formula  symmetry  functional  result  experiment
AgGaTe2  I-42d  revTPSS  cell volume per atom 30.5 Å3/atom  volume 29.51 Å³/atom (diffraction)
Cr2AlC MAX phase  P63/mmc  DFT-PBEsol  C33 384 GPa; C44 148 GPa; C66 152 GPa  -